Crystal	Symmetry	System	Theory	Remark	Result	lab value
NiSi3P4	I-42m	-	r²SCAN	-	net moment 0.0 μB per atom	-
Pt₅Sn₂Bi₄	#166	-	LDA	-	density 13.68 g/cm³; states at Fermi level 0.42 per eV per atom	-
NbSeCl	#164	temperature: 300	Boltzmann equation in r2SCAN+D4	-	mean lattice thermal conductivity at 300 K by the Boltzmann equation in r2SCAN 27.40 W/(m K)	-
Ca₅ZnTi₆O₁₈	#143	-	r²SCAN	-	density 4.17 g/cm³; energy above competing phases 32 meV/atom; cohesive energy 6.32 eV/atom	-
Tl2Pb2O3	I213	-	r²SCAN	-	net moment 0.0 μB per atom	-
rhombohedral KIO₃	-	-	HSE06	-	electronic permittivity 3.03; lowest optical vibration at Γ 80 cm⁻¹; highest vibration at Γ, with the longitudinal shift 839 cm⁻¹	-
K₂LiVCl₆	#225	-	r2SCAN+rVV10	-	density 2.50 g/cm³; cohesive energy 3.67 eV/atom	-
Bi₂ScO₄Br	#123	-	r²SCAN	-	net moment 0.0 μB per atom	-
Rb₂Hg₃Se₄	#8	-	r2SCAN+rVV10	or more	hole mass in the heaviest direction 50 mₑ	-
K₃ICl₄	#164	-	HSE06	-	computed least direct gap 3.11 eV	-
Pt₃Ga₄Ge₂	#139	-	r²SCAN	-	volume 18 Å³ per atom	-
RbLiCrO₄	#159	-	r2SCAN, of the electrons alone	-	refractive index 1.641; birefringence 0.010	-
TiGa₂Al	#139	-	r²SCAN	-	net moment 0.0 μB per atom	-
RbHgF3	I4/mcm	-	r²SCAN	-	volume 18 Å³ per atom	RbHgF3 (Pm-3m): volume = 17.86 Å³/atom (diffraction)
KAg₃Se₂	#164	-	HSE06	-	computed least direct gap 2.76 eV	-
pyrochlore Sc₂Si₂O₇	#227	-	HSE06	-	computed least direct gap 5.75 eV	-
MgCuGe	P4/nmm	wavelength: 300, thickness: 10	PBEsol, from the optical spectrum	-	plasma energy of the free electrons 6.03 eV	-
BaAg₂S₂	#141	-	r2SCAN with spin-orbit coupling	-	spin splitting at the valence edge in r2SCAN 0.000 meV; Rashba coefficient of the valence edge in r2SCAN 0.00 eV Å; spin splitting at the conduction edge in r2SCAN 0.000 meV; Rashba coefficient of the conduction edge in r2SCAN 0.00 eV Å; valley splitting of the valence edge in r2SCAN 0.000 meV	-
BaAg₂GeSe₄	#23	-	r2SCAN+rVV10	-	energy of formation -0.8 eV per atom	-
CuC₄N₃	#1	-	r²SCAN	-	electronic permittivity 3.99	-
MoRuGe	#62	-	r²SCAN	-	volume 15 Å³ per atom	-
CsRb2LuF6	Pc	-	r2SCAN, of the electrons alone, at long wavelengths	-	refractive index 1.441; birefringence 0.004	-
Na2InO2F	Pmmn	-	r²SCAN	-	energy of formation -2.2 eV per atom	-
Pd₂CuZn	#225	-	r²SCAN	-	resistivity at 300 K 3 μΩ cm	-